r2SCAN-L predicts that ordered Zn₄Al₀.₅Ga₀.₅ (space group C2/m) has a DOS within ~0.2 eV of EF of 0.292 states/eV per atom. WC gives PtCuGaCd (space group F-43m) a theoretical electronic band gap of 0.00 eV. LAK predicts that PbZn4S3Se2 (space group R3m) has a CBM effective mass of 1.07 m_e. CHGNet 0.3.0 (machine-learned potential) gives layered perovskite Sr2RuO4 (space group I4/mmm) (at 5 GPa) a volume of 13.6 Å³/atom. When Sr2RuO4 (I4/mmm) at ambient pressure is measured, the volume is 13.60 Å³/atom (diffraction). HSE12s gives LaHfSbO6 (space group P312) a CBM effective mass of 0.51 m_e. rev-vdW-DF2 gives TaPCl (space group Cm) (-1% biaxial strain in the (001) plane) a volume of 18.8 Å³/atom. vdW-DF-cx gives FeCo2Pt (space group P4/mmm) (remark: doubtful: it includes the strain energy of another functional's geometry) a formation energy of -0.08 eV per atom. HSE06 hybrid DFT gives MgBeZn₄S₆ (space group Cm) a volume of 19.3 Å³/atom. r2SCAN+D4 gives NiAs-type barium oxide (space group P6₃/mmc) (-3% biaxial strain in the (10-10) plane) a theoretical electronic band gap of 2.81 eV. As measured, unstrained BaO (Fm-3m) has a band gap of 4.2 eV (single crystal). PET-OMAD-S+D3(BJ) (machine-learned potential) predicts that cyclohexasulfur (sulfur) (at 0.5 GPa) has a volume of 19.5 Å³/atom. Experiment gives S (R-3) at ambient pressure a volume of 23.56 Å³/atom (183 K, diffraction). vdW-DF-cx predicts that Cu₄HfZrSe₆ (space group Pm) (+0.8% uniaxial strain along [010]) has a theoretical electronic band gap of 0.40 eV. GFN1-xTB (tight binding) gives Al₆NAs₅ (space group R3) a lowest q = 0 optical phonon frequency ν_opt (minus sign if imaginary) of 45.49 cm⁻¹. rMS-RPBEl gives Ba2Ga3Al4Ge (space group P-4m2) (+1.5% biaxial strain in the (001) plane) a DOS within ~0.2 eV of EF of 0.237 states/eV per atom. HSE03 gives Ru₂Al₃ (space group I4/mmm) (at 7.5 GPa) a DOS within ~0.2 eV of EF of 0.194 states/eV per atom. r2SCAN meta-GGA predicts that Cr₁₁Si₅ (space group Pm3̄m) (remark: doubtful) has a density ρ of 6.187 g/cc, a mean distance to the closest neighbouring atom of 2.485 angstrom, a lattice constant a of 5.761 angstrom and a mean distance d_avg of the 8 nearest atoms from the Cr site of 2.496 angstrom. PBEsol+DMFT gives Pd2NiSi4 (space group C2/m) (+1.6% uniaxial strain along [100]) a largest paramagnetic-state d-shell local moment at long times of 0.048 μ_B, a maximum short-time (τ = 0) d-shell moment of 0.972 μ_B and a mass enhancement factor of 1.040. GGA-PBEsol gives LiLa2NbO6 (space group P21/c) (+1% uniaxial strain along [001]) a ΔE vs. the undeformed cell of 0.488 meV atom⁻¹ and a uniaxial tensile stress (negative in compression) of 1.362 GPa. GLLB-SC predicts that urea phase I (CH₄N₂O) has a theoretical lowest direct bandgap of 8.802 eV. As measured, it has an optical gap of 6.18 eV (optical data). MACE-MPA-0 (machine-learned potential) gives ordered CdSe₀.₂Te₀.₈ (space group I4̄) (remark: without LO-TO splitting) a highest-frequency Γ mode without LO–TO splitting of 158 cm⁻¹. CHGNet 0.3.0 (machine-learned potential) predicts that LiSmPd₂P₂ (space group P3̄m1) (+2.4% uniaxial strain along [1-100]) has a ΔE vs. the undeformed cell of 1.809 meV atom⁻¹ and a uniaxial tensile stress (negative in compression) of 1.461 GPa. HSE06+D3 predicts that CBrN (space group Pmmn) (at 1.5 GPa) (remark: without LO-TO splitting) has a highest-frequency Γ mode without LO–TO splitting of 2337 cm⁻¹. HSE06 hybrid DFT gives MgVO₃ (space group Cmcm) (+2.4% biaxial strain in the (100) plane) a longest O bond length in the first coordination shell of 2.073 angstrom and a perpendicular strain ε⊥ along the (100) normal of -1.058 %. GGA-PBEsol predicts that FeCoPd₆ (space group P4/mmm) (-0.75% biaxial strain in the (001) plane) has a volume of 13.8 Å³/atom. GGA-PBEsol predicts that RbScSSe (space group R3m) has a static dielectric constant ε0 of 14.9.